First-principles data

EuZnGeS₄ (No. 70) (on the r2SCAN structure) was studied in r2SCAN+U, with Eu²⁺ and U = 5 eV, where its theoretical band-gap energy equals 0.80 eV. Experimentally, EuZnGeS4 (orthorhombic, Fdd2) has a band gap of 2.26 eV (single crystal). K₂CuNbS₄ (No. 70) was studied in vdW-DF3-opt2, where its atomic volume equals 25.3 Å3/atom. Experiment gives K2CuNbS4 (Fddd) a volume of 26.50 Å³/atom (diffraction). Within r2SCAN0, pyrite-type RhSe2 (Pa-3) is found to have a m_spin(Rh) of 0.81 Bohr magnetons. dipotassium dimolybdate (K₂Mo₂O₇) (No. 2) was studied in RPBE (remark: it relaxed far from the starting structure), where its E_f equals -2.02 eV atom⁻¹. AlB2-type lutetium diboride was studied in revPBE+D3, where its lattice parameter along the a axis equals 3.196 Å and its unit-cell parameter c equals 3.655 Å. When LuB2 (P6/mmm) is measured, a = 3.246, c = 3.704 Å (hexagonal). Within optB86b-vdW, terbium diboride (TbB₂) (No. 191) is found to have an atomic volume of 12.2 Å3/atom. Experiment gives it a volume of 12.20 Å³/atom (diffraction). Within revTPSS, beta-strontium carbodiimide is found to have a lattice parameter along the a axis of 3.998 Å and a unit-cell parameter c of 15.095 Å. When it is measured, a = 3.973, c = 15.028 Å (293 K, diffraction). full-Heusler Ni₂HfSn was studied in PBE0, where its atomic volume equals 15.1 Å3/atom. As measured, Ni2HfSn (Fm-3m) has a volume of 15.19 Å³/atom (diffraction).